Within DFT (PBE), fluorite-type cobalt disilicide (+2% uniaxial strain along [111], other dimensions held) (remark: without LO-TO splitting) is found to have a highest Γ-point phonon frequency of 322 cm^-1. Within DFT (PBE), B20 CoSi (P213) (-1.5% biaxial strain in the (001) plane) is found to have a density ρ of 6.771 g/cm^3, a nearest-neighbor distance averaged over all atoms of 2.304 Å, a d_min(Co–first shell) of 2.304 Å, a longest Co bond length in the first coordination shell of 2.733 Å and an εzz (z normal to the (001) plane) of 1.261 %. In the lab, unstrained CoSi (P213) shows a density of 6.56 g/cm³ (300 K). Fe5Pt2Ni3 (P2/m) was studied in DFT (r2SCAN), where its magnetic moment equals 1.7 μB/atom. Within DFT (r2SCAN), In3GaN4 (Pm) (+1% uniaxial strain along [010]) is found to have a strain-induced change in total energy of 0.792 meV per atom and a uniaxial normal stress (compression negative) of 1.750 GPa. Within GFN1-xTB (tight binding), h-boron nitride (P6_3/mmc) (-3% biaxial strain in the (0001) plane) (remark: doubtful) is found to have an orientationally averaged effective hole mass (harmonic average) of 1.180 m_0. RuV2NbO8 (Cm) (+2.25% uniaxial strain along [001]) was studied in DFT (PBEsol), where its unit-cell parameter a equals 12.08 Å, its b equals 3.847 Å, its unit cell dimension c equals 6.548 Å, its density ρ equals 4.855 g/cm^3, its nearest-neighbor distance averaged over all atoms equals 1.833 Å and its d_min(Nb–first shell) equals 1.794 Å. iridium ditelluride (P-3m1) (+3% biaxial strain in the (0001) plane) was studied in r2SCAN+rVV10, where its electronic DOS in a window of about ±0.2 eV centered on the Fermi energy equals 0.570 states/eV per atom and its ⟨vF⟩ equals 5.917 10⁵ m/s. rhombohedral rubidium germanium iodide (R3m) (+1.5% biaxial strain in the (10-10) plane) was studied in rSCAN (remark: doubtful: the k-mesh, or the interpolation on it, may be too coarse), where its electron effective mass equals 0.35 m_0. Within DFT (r2SCAN), Li8GeO6 (P6_3cm) (+3% uniaxial strain along [1-100]) is found to have an electron effective mass of 0.61 m_0. MgCdNF (P3m1) was studied in SevenNet-0 (machine-learned potential), where its enthalpy of formation equals -1.0 eV/atom. Si2GeO6 (C2) (+0.5% uniaxial strain along [010]) was studied in optB88-vdW (remark: doubtful), where its orientationally averaged effective hole mass (harmonic average) equals 3.572 m_0. sphalerite zinc selenide was studied in GLLB-SC, where its calculated energy gap equals 2.3 eV. Measurements on it find a band gap of 2.67 eV (cubic, 300 K). Within DFT (LDA), SrNb2C2 (P2/m) (remark: doubtful: it includes the strain energy of another functional's geometry) is found to have an enthalpy of formation of 0.1 eV/atom. TiMo3S8 (Imm2) was studied in SevenNet-0 (machine-learned potential) (remark: doubtful: it includes the strain energy of another functional's geometry), where its enthalpy of formation equals -0.9 eV/atom. Within PET-OMat-S (machine-learned potential), HfZrMo4N6 (P3m1) is found to have an elastic stiffness constant C44 of 223.6 GPa. Within RPBE, HfNbO4 (P-4m2) is found to have an electronic DOS in a window of about ±0.2 eV centered on the Fermi energy of 0.675 states/eV per atom. spinel CdAl2O4 (Fd-3m) (+1.6% uniaxial strain along [001], other dimensions held) was studied in DFT (PBEsol) (remark: doubtful), where its orientationally averaged effective hole mass (harmonic average) equals 1.019 m_0. K2PbClF6 (Fm-3m) was studied in DFT (r2SCAN), where its enthalpy of formation equals -2.1 eV/atom. Within PET-OMAD-S (machine-learned potential), Ga4PAsSb2 (R3m) is found to have a bulk modulus B of 57 GPa. SrV4O7 (C2/c) was studied in PBE+U, where its max. atomic spin moment ms equals 1.950 μ_B. CaCu5-type YCo5 was studied in DFT (PBE), where its unit-cell parameter a equals 4.912 Å, its unit cell dimension c equals 3.945 Å, its density ρ equals 7.726 g/cm^3, its nearest-neighbor distance averaged over all atoms equals 2.497 Å, its d_min(Y–first shell) equals 2.836 Å and its longest Y bond length in the first coordination shell equals 3.150 Å. In the lab, it shows a = 4.928, c = 3.992 Å and a density of 7.58 g/cm³ (CaCu5 type). TaVO5 (Pmm2) was studied in hybrid DFT (HSE06), where its calculated direct gap Eg,dir equals 2.564 eV. Within DFT (PBEsol), 21R-SiC (R3m) is found to have an electron effective mass of 0.51 m_0. Measurements on SiC (phase not stated) find an electron mass of 0.6 m_e. Within DFT (PBEsol), Cd5Se2Te3 (R3m) is found to have a density ρ of 5.766 g/cm^3, a nearest-neighbor distance averaged over all atoms of 2.706 Å, a unit-cell parameter a of 4.479 Å, a unit cell dimension c of 54.83 Å and an average nearest-neighbor distance at the 4-coordinate Cd site of 2.745 Å.